At the HSE06@PBE level, CaPbHf₂O₆ (space group P4/mmm) shows a theoretical smallest direct gap of 4.456 eV.
At the DFT (PBE) level, Mg₂ZnO₃ (space group P3̄m1) (+1.6% uniaxial strain along [1-100]) shows a theoretical smallest direct gap of 2.887 eV.
According to hybrid DFT (HSE06), a sheet of ScAsSe2Te (on the lattice of ScSbSe2Te) has a theoretical smallest direct gap of 0.594 eV.
Experiment gives HfO2 (monoclinic, P21/c) at ambient pressure a smallest direct gap of 5.61 eV (powder, 300 K, diffuse reflectance). According to hybrid DFT (HSE06), HfO2 (space group P42/nmc) (at 8 GPa) has a theoretical smallest direct gap of 6.347 eV.
At the HSE06@PBE level, SnGeSi2O8 (space group P1) (+3% biaxial strain in the (001) plane) shows a theoretical smallest direct gap of 4.886 eV.
As measured, LaBr3 (P63/m) has an optical gap of 5.4 eV (10 K, synchrotron luminescence excitation spectra). At the hybrid DFT (HSE06) level, hexagonal LaBr₃ (space group P6₃/m) shows a theoretical smallest direct gap of 4.562 eV.
When unstrained TiO2 (anatase, I41/amd) is measured, the smallest direct gap is 3.5 eV. At the GFN1-xTB (tight binding) level, anatase TiO2 (space group I41/amd) (-3% biaxial strain in the (100) plane) shows a theoretical smallest direct gap of 1.610 eV.
At the DFT (PBEsol) level, In5AlP5As (space group P3m1) (+1.6% uniaxial strain along [1-100]) shows a theoretical smallest direct gap of 0.373 eV.
As measured, MgZnO2 (alloy, P63mc) has a band gap of 4.5 eV (film). According to DFT (r2SCAN), MgZnO₂ (space group P4mm) (-0.75% uniaxial strain along [001]) has a theoretical smallest direct gap of 3.709 eV.
According to PBE+D3, In₂AlAs₃ (space group P3m1) (remark: doubtful: the gap is so narrow that the bands may be crossed or inverted) has a theoretical smallest direct gap of 0.140 eV.
According to DFT (PBE), LaH₃O₃ (space group P6₃) (on the lattice of YH3O3) has a theoretical smallest direct gap of 4.803 eV.
Experiment gives unstrained Nb2O5 (orthorhombic, Pbam) a band gap of 3.5 eV. According to HSE06+D3(BJ), B-Nb2O5 (space group C2/c) (-0.8% uniaxial strain along [010]) has a theoretical smallest direct gap of 4.197 eV.
At the GW (G0W0@PBE) level, AlCl₃ (space group C2/m) shows a theoretical smallest direct gap of 7.942 eV.
At the PBEsol+D3(BJ) level, Cs₄Au₆S₅ (space group P31m) (remark: doubtful: it relaxed to a cell whose proportions differ from the given one's by over 8%) shows a theoretical smallest direct gap of 2.227 eV.
According to HSEsol, Hf₃S₄Se₂ (space group P3̄m1) (+2.25% shear strain between [0001] and [1-100]) has a theoretical smallest direct gap of 1.678 eV.
According to PBE+D3(BJ), In₈Se₅S₃ (space group P3m1) (+2.25% shear strain between [1-100] and [11-20]) has a theoretical smallest direct gap of 0.451 eV.